Simulation summary

SrCa2Zn2 [Cmmm], (100) slab, film thickness 4.4 Å by HSE -> D(E) averaged from about 0.2 eV below to about 0.2 eV above E_F 0.665 states/eV per atom
MgV2O6 [C2/m] by G0W0+BSE -> E_b^exc of the direct-exciton ground state 1.960 eV, lowest bright exciton energy 2.938 eV, index of refraction at 589 nm (excitons included) 2.067
RuO2 [C2/m], (100) slab, film thickness 20.7 Å by HSE -> D(E) averaged from about 0.2 eV below to about 0.2 eV above E_F 0.289 states/eV per atom
YFBr2, V_Br^0 in a sheet, 36-atom cell, chemical potentials of the pure elements by SevenNet-0 (machine-learned potential) -> energy of formation 2.89 eV
TeO2 [Fdd2], (100) slab, film thickness 9.7 Å by TM -> calculated minimum vertical band gap 3.003 eV [measured: bulk TeO2 (alpha-TeO2 (paratellurite), P41212): smallest direct gap = 3.79 eV (powder, diffuse reflectance spectroscopy)]
Hf4PtAu7Al4 [Imm2], near configuration by HSE -> D(E) averaged from about 0.4 eV below to about 0.4 eV above E_F 0.223 states/eV per atom
delafossite CuInO2, Ga_In, sublattice concentration 1/7 by HSE (remark: doubtful: it includes the strain energy of another functional's geometry) -> energy of substitution -0.52 eV
La2PdAs [Cmcm], (110) slab, film thickness 8.1 Å by vdW-DF-cx (remark: doubtful: it includes the strain energy of another functional's geometry) -> surface energy σ 1.33 J/m^2
AgTl3Te2 [P21/c] by HSE -> calculated minimum vertical band gap 1.069 eV
Hf2CN [I41/amd], P_N, sublattice concentration 1/8 by r²SCAN -> D(E) averaged from about 0.4 eV below to about 0.4 eV above E_F 0.214 states/eV per atom
TaAuAg, film, in (110) orientation,, about 8 Å thick, with copper in place of the outermost silver by GGA-PBEsol -> D(E) averaged from about 0.2 eV below to about 0.2 eV above E_F 0.656 states/eV per atom
Hg3InGa2Te3I3 [P31m] by SCAN+rVV10 -> mixing enthalpy with respect to P3m1 HgGaTeI and P3m1 HgInTeI 0.380 meV atom⁻¹
Sc6IrSb2 [P-62m], (10-10) slab, film thickness 13.2 Å by GGA-PBEsol -> surface energy σ 1.13 J/m^2
SnBiSe3 [P21/m], (010) surface, 6.0 Å film by HSE -> calculated band-gap energy 0.00 eV
NiGeO3 [R-3], (0001) slab, film thickness 9.1 Å by CHGNet 0.3.0 (machine-learned potential) -> surface energy σ 0.61 J/m^2
Pd2BiO4 [P-1], Pb_Bi, sublattice concentration 1/4 by r²SCAN -> energy of substitution 0.06 eV
RbCdSbBr2Cl4 [C2] by PET-OMat-S (machine-learned potential) -> mean atomic volume 36.1 A^3/atom
MgHgSi2As4 [I-4], Te_As, sublattice concentration 1/20 by HSE (remark: doubtful: it includes the strain energy of another functional's geometry) -> energy of substitution 1.26 eV
HfZr2CN2 [I4/mmm], (100) slab, film thickness 9.7 Å by r²SCAN -> calculated band-gap energy 0.00 eV
NaIBr3 [P-1] by N12-SX (remark: doubtful) -> m_e* 0.99 mₑ
MnFe2Ni [P-6m2], (11-20) surface, 4.9 Å film by GGA-PBEsol (remark: doubtful: the cells may differ in a second way, such as a distortion that only some of them made, so their differences needn't come from the stated change) -> workfunction 4.04 eV
SnSr$_2$O$_4$ [Cmce], Re dopant on a Sn site, site fraction 1/4 by GGA-PBEsol (remark: doubtful: two programs disagree under PBEsol) -> maximum atom-resolved spin moment 1.550 μ_B
V2Mo3 [R-3m] by r²SCAN -> cell length a 4.346 Å, lattice constant c 13.46 Å
HfTiGaC [P-3m1], Ge substituting for C (next to 6 Ti), 1 in 8 by r2SCAN+D3(BJ)-ATM -> energy of substitution 3.01 eV
TiMo3Ga2C2 [P3m1], Nb_Mo (site 2 of 3), sublattice concentration 1/12 by GGA-PBEsol -> D(E) averaged from about 0.4 eV below to about 0.4 eV above E_F 0.494 states/eV per atom
Mn2CoS2O4 [Cm] by r2SCAN+rVV10 -> calculated band-gap energy 0.00 eV
Co8Pt3 [C2/m], (100) slab, film thickness 7.8 Å by r2SCAN+rVV10 -> net spin moment 1.58 μB per atom
Mg4Zn4TeSe7 [Pm] by PET-OMat-S+D3(BJ) (machine-learned potential) -> G_H 18.90 GPa, isotropic Young's modulus in the Voigt–Reuss–Hill (VRH) scheme 50.72 GPa, highest Gamma-point phonon wavenumber of the calculated cell 303.1 cm^-1, mixing enthalpy with respect to Pm MgZnTe2 and Pm MgZnSe2 -4.764 meV atom⁻¹, VRH Poisson's ratio 0.342, longitudinal sound speed in the polycrystalline material 4.265 km s⁻¹
GeAs2Te4 [R-3m], Rh_Te (3-fold site), sublattice concentration 1/16 by TPSS -> calculated energy gap between occupied and unoccupied states 0.000 eV
FeCoPdNi [P4mm] by PBEsol+DMFT -> largest long-lived d-shell local moment in the paramagnetic state 2.562 μ_B, highest instantaneous on-site magnetic moment of the d electrons 2.798 μ_B
SrY4Rh5 [P4/mmm], (110) slab, film thickness 7.2 Å by r²SCAN -> nearest-neighbor distance averaged over all atoms 2.868 Å, z_max − z_min of the slab's atomic positions 5.765 Å, smallest interatomic separation 2.706 Å
Sc3Ru2Co [P4/mmm] by GGA-PBEsol -> bulk elastic modulus 147 GPa